{"compound": "NaAlSnPbO6", "space_group": "R3", "method": "HSE", "calculated energy gap [eV]": 2.4}
{"compound": "orthorhombic V2O5", "space_group": "Pmmn, no. 59", "system": "(100)-oriented surface, 7.1-Å-thick slab", "lab value": "bulk V2O5 (Pmmn): band gap = 2.1 eV", "method": "vdW-DF3-opt2", "calculated energy gap [eV]": 2.0}
{"compound": "YInI6", "space_group": "C2, no. 5", "system": "free-standing 2D crystal, 2 monolayers", "method": "HSE06+D3", "calculated energy gap [eV]": 2.7}
{"compound": "NbCu2", "space_group": "P6/mmm, no. 191", "system": "(11-20)-oriented surface, 4.2-Å-thick slab", "method": "HSE12s+SOC", "calculated energy gap [eV]": 0.0}
{"compound": "W5S7Se3", "space_group": "Cm", "system": "sheet, 2 layers", "lab value": "WS1.4Se0.6 (alloy, P63/mmc): optical gap = 1.81 eV (1 layer, micro-photoluminescence peak)", "method": "HSE06+D3(BJ)", "calculated energy gap [eV]": 1.8}
{"compound": "Nb3VN4", "space_group": "P3m1", "method": "DFT-LDA", "calculated energy gap [eV]": 0.0}
{"compound": "Ir3Rh", "space_group": "I4/mmm, no. 139", "system": "(100)-oriented surface, 5.7-Å-thick slab", "method": "HSE", "calculated energy gap [eV]": 0.0}
{"compound": "In3AlP2SbAs", "space_group": "Cm, no. 8", "method": "LDA (VWN)", "remark": "doubtful: the gap is so narrow that the bands may be crossed or inverted", "calculated energy gap [eV]": 0.1}